| formula | symmetry | case | functional | remark | mean atomic volume [A^3/atom] | experiment |
|---|---|---|---|---|---|---|
| Al4C2Ge | R3m | at 6 GPa | MACE-MPA-0 (machine-learned potential) | doubtful: it relaxed to a cell whose proportions differ from the given one's by over 8% | 13.6 | - |
| WSnC2 | P3m1 | - | PET-OMat-S (machine-learned potential) | - | 15.0 | - |
| GaInS3 | #12 | - | SevenNet-l3i5 (machine-learned potential) | - | 22.2 | - |
| GeSi3 | R3m | - | DFT-PBEsol | - | 20.6 | - |
| alpha-titanium | - | - | DFT (LDA) | - | 16.1 | volume 17.64 Å³/atom (diffraction) |
| SiCO4 | C2 | at 7.5 GPa | DFT-PBE | - | 11.1 | - |
| Fe3Co5 | Pmm2 | - | EAM (force field) | - | 11.3 | - |
| Al2Ga | #63 | - | DFT-r2SCAN | - | 16.2 | - |